DFT results

PaSbO5 (Cmce) | r²SCAN | mass density 7.36 g/cm3 | E_hull (compound itself excluded from the hull) 89 meV per atom | cohesive energy per atom 5.92 eV per atom
Ca16RhSi7O32 (Cm) | r²SCAN | mass density 3.11 g/cm3 | cohesive energy per atom 6.05 eV per atom
MnReF6 (R-3) | HSE | calculated band gap E_g 4.1 eV
ScInSe2(0001) slab (R-3m) | r²SCAN | ionization potential 4.5 eV
PtAuAsS2 (Cmc2_1) | HSE | calculated smallest direct gap 0.97 eV | calculated E_g (with SOC) 0.54 eV
BaZr(BO3)2 (R-3) | HSE | magnetic moment 0.0 Bohr magnetons per atom
ErNi2Al3 (P6/mmm) | BEEF-vdW | mass density 6.37 g/cm3 | E_hull (compound itself excluded from the hull) -10 meV per atom | DOS at E_F 0.38 per eV per atom
CuZn2GaS4 (I-42m), neutral Cu vacancy, Cu-rich | r²SCAN | E_form 0.9 eV
tetragonal InTe (I4/mcm) | r²SCAN | volume 33 Å³ per atom; vs experimental value: InTe (Fm-3m): volume = 29.22 Å³/atom (diffraction)
AgAlSiSe4 (I-4) | r²SCAN+rVV10 | heat of formation -0.6 eV per atom
scheelite-type BaWO4 | the study of doping limits (r²SCAN, against HSE06's band edges) | E_CBM − E_pin for n-type doping 0.87 eV | p-type pinning energy relative to the VBM 1.36 eV | lesser of the p-type doping limit above E_V and the n-type doping limit below E_C 0.87 eV
Sc3Ir4Zn(1 1 0) slab (P4/mmm) | r²SCAN | surface energy γ 2.1 J m⁻²
FeRh4 (I4/m), (121) surface | RPBE | E_ad of O using RPBE 0.34 eV | E_ad of C using RPBE 1.53 eV | difference in energy of adsorption (C minus O) at the GGA-RPBE level 1.196 eV
La7TmNb24O72 (Cm) | r²SCAN | mass density 5.16 g/cm3 | E_hull (compound itself excluded from the hull) 34 meV per atom
Bi3ScS6 (R-3), zirconium atom occupying a bismuth lattice site | the study of a defect in HSE06 (with r²SCAN+rVV10's lattice and size correction) | deepest defect transition level measured from the nearer of the VBM and CBM (HSE06) 0.11 eV | E_C − E_D for Zr (HSE06) 0.11 eV
AgTa2F12 (P-1), double counting: following, kelvin: 600 | r²SCAN+DMFT at 600 K, paramagnetic | E_g (DMFT, paramagnetic) 4.9 eV | largest screened local moment along one axis from paramagnetic DMFT 0.92 μB | largest DMFT instantaneous on-site magnetic moment (z component) 0.96 μB
yuanjiangite (AuSn), (11-22) surface | r²SCAN | work function Φ 4.4 eV
zinc blende ZnSe | r²SCAN+rVV10 | splitting between the lowest and next conduction bands at the conduction band minimum 4.43 eV | smallest energy separation to the next band among states near the valence band maximum 0.00 eV | lowest hole effective mass in any crystal direction 0.64 m0 | hole effective mass in the heaviest direction 0.64 m0 | magnitude of the exchange splitting of the valence band edge 0.00 eV | energy separation to the next band at the valence band maximum 0.00 eV; vs experimental value: hole mass = 0.6 m_e (zincblende, 300 K)
MoSBr (F-43m), neutral molybdenum-site vacancy, Mo-rich conditions | r²SCAN+rVV10 | E_form 2.1 eV
KTlO (C2/m) | r²SCAN+rVV10 | volume 23 Å³ per atom; vs experimental value: volume = 23.41 Å³/atom (diffraction)
Er2(SeO3)3 (P-1) | derived from HSE06, and from the study of self-trapping (r²SCAN, with the carrier's self-interaction removed), with any spin-orbit correction (remark: 4f levels left out) | calculated separation of the self-trapped hole level from the CBM (any SOC correction included in the gap) 3.73 eV
chalcopyrite CdGeAs2 (I-42d) | HSE06+D3 | volume 24 Å³ per atom
NaAlTe2(1 1 0) slab (I4/mcm) | r²SCAN (remark: edges about 1.7 eV deeper on a face of like energy) | semilocal EA 2.32 eV | ionization energy (IE) calculated with a semilocal XC functional 4.11 eV
Lu2CoAl3 (P6_3/mmc) | r²SCAN | mass density 7.65 g/cm3 | E_hull (compound itself excluded from the hull) -10 meV per atom | cohesive energy per atom 4.53 eV per atom | DOS at E_F 0.42 per eV per atom